Simulation summary

IrTi₅ [Cmmm, No. 65] by HSE06 hybrid DFT -> density of states within about 0.2 eV of the Fermi level 0.976 states/eV per atom
Nb₂SiC [P6₃/mmc, No. 194], (0001) plane strained biaxially by +1% by r2SCAN meta-GGA -> density of states within about 0.2 eV of the Fermi level 0.321 states/eV per atom, energy relative to the unstrained cell 2.296 meV/atom, mean in-plane stress, positive in tension 2.567 GPa
CrVNb₃N₅ [R3m, No. 160] by DFT (PBEsol) -> density of states within about 0.2 eV of the Fermi level 0.562 states/eV per atom, spin polarisation near the Fermi level -3.69 %, largest spin moment on one atom 1.893 μB
CoRh [Pm3̄m, No. 221] by WC -> density of states within about 0.2 eV of the Fermi level 1.626 states/eV per atom, mean Fermi velocity 2.907 10⁵ m/s, spin polarisation near the Fermi level -51.44 %, largest spin moment on one atom 1.990 μB
GaAu₂Mg₂ [Immm, No. 71], (010) plane strained biaxially by +3% by LDA (VWN) -> density of states within about 0.2 eV of the Fermi level 0.321 states/eV per atom
In₅Cu [P4/mmm, No. 123], (100) plane strained biaxially by -4.5% by r²SCAN+D3(BJ)-ATM -> density of states within about 0.2 eV of the Fermi level 0.395 states/eV per atom, mean in-plane stress, positive in tension -2.647 GPa
Ni₄Pt [I4/m, No. 87], (001) plane strained biaxially by +1.6% by DFT-LDA -> density of states within about 0.2 eV of the Fermi level 1.600 states/eV per atom, spin polarisation near the Fermi level -71.68 %, largest spin moment on one atom 0.622 μB
Ga₂U [P6/mmm, No. 191] by BEEF-vdW (remark: doubtful: the cell's symmetry or starting geometry may have kept it from a lower structure) -> density of states within about 0.2 eV of the Fermi level 1.154 states/eV per atom, mean Fermi velocity 2.745 10⁵ m/s, spin polarisation near the Fermi level 43.36 %, largest spin moment on one atom 2.545 μB [experiment: ordered moment = 3 μB (for U, neutron diffraction)]
FeBe₅ [F4̄3m, No. 216], -3% [001] uniaxial strain by HSE06 hybrid DFT -> density of states within about 0.2 eV of the Fermi level 0.168 states/eV per atom, spin polarisation near the Fermi level -43.66 %, largest spin moment on one atom 2.500 μB
Ta2ZnC [R-3m] by HSEsol+SOC -> density of states within about 0.2 eV of the Fermi level 0.129 states/eV per atom
Ir₃ZrGe₂Si₂ [Pm, No. 6] by HSE06 hybrid DFT -> density of states within about 0.2 eV of the Fermi level 0.319 states/eV per atom
CoCu5Pd3 [Imm2] by DFT (PBEsol) -> density of states within about 0.2 eV of the Fermi level 0.957 states/eV per atom, spin polarisation near the Fermi level -65.28 %, largest spin moment on one atom 1.768 μB
Cd₄Sb₂S [I4/mmm, No. 139], keeping the Ca₄Sb₂S lattice by r²SCAN+SOC -> density of states within about 0.2 eV of the Fermi level 0.446 states/eV per atom
AlIn₃P₄ [R3̄m, No. 166], +1.5% [0001] uniaxial strain by HSE06 hybrid DFT (remark: doubtful) -> density of states within about 0.2 eV of the Fermi level 0.322 states/eV per atom
Al₂In₂PAs₃ [Cmmm, No. 65], at 2 gigapascals by r2SCAN meta-GGA -> density of states within about 0.2 eV of the Fermi level 0.435 states/eV per atom
FeNaF₃ [Cmcm, No. 63], +1% [010] uniaxial strain by DFT (PBEsol) -> density of states within about 0.2 eV of the Fermi level 0.632 states/eV per atom, spin polarisation near the Fermi level -100 %, largest spin moment on one atom 3.646 μB, energy relative to the unstrained cell 0.099 meV/atom, uniaxial stress, positive in tension 0.634 GPa [experiment: FeNaF3 (Pnma): ordered moment = 4.25 μB (for Fe, at 2 K, by neutron diffraction, on a powder)]
Co₆RhIr₃ [P3m1, No. 156] by mTASK -> density of states within about 0.2 eV of the Fermi level 0.786 states/eV per atom, spin polarisation near the Fermi level -31.65 %, largest spin moment on one atom 2.157 μB
GaZnCo₂Pt₂Hf₂ [P4̄m2, No. 115], +0.75% [110] uniaxial strain by TM -> density of states within about 0.2 eV of the Fermi level 0.270 states/eV per atom, spin polarisation near the Fermi level 81.30 %, largest spin moment on one atom 1.372 μB
MnFe3Co3Pt [P4mm], -1% biaxial strain in the (001) plane by DFT-LDA (remark: not the ground state; doubtful) -> density of states within about 0.2 eV of the Fermi level 1.162 states/eV per atom, spin polarisation near the Fermi level 23.19 %, largest spin moment on one atom 2.297 μB, magnetocrystalline anisotropy (positive for an easy axis) 0.283 meV/atom, magnetocrystalline anisotropy per volume (positive for an easy axis) 4.319 MJ/m³, orbital moment of the most magnetic element 0.084 μB
HfRuGa2 [Cmcm], on the lattice of HfCoGa2 by HSE06 hybrid DFT -> density of states within about 0.2 eV of the Fermi level 0.554 states/eV per atom
Ag₃Li [Pm3̄m, No. 221] by WC (remark: doubtful) -> density of states within about 0.2 eV of the Fermi level 0.274 states/eV per atom
Ga₂PdPt₃Y₂ [P3m1, No. 156] by HSE06 hybrid DFT -> density of states within about 0.2 eV of the Fermi level 0.403 states/eV per atom, shear modulus (Hill average) 43.82 GPa, Young's modulus (Hill average) 118.2 GPa, elastic constant C11 198.3 GPa, elastic constant C12 121.9 GPa, elastic constant C13 87.32 GPa
ZnCdAu₂ [P4/mmm, No. 123], P4/mmm starting geometry by LDA (VWN) -> density of states within about 0.2 eV of the Fermi level 0.240 states/eV per atom, mean Fermi velocity 12.81 10⁵ m/s
AuNi₆Ir [P4/mmm, No. 123], keeping the IrNi₆Cu lattice by HSE12 -> density of states within about 0.2 eV of the Fermi level 0.253 states/eV per atom, spin polarisation near the Fermi level -28.35 %, largest spin moment on one atom 1.064 μB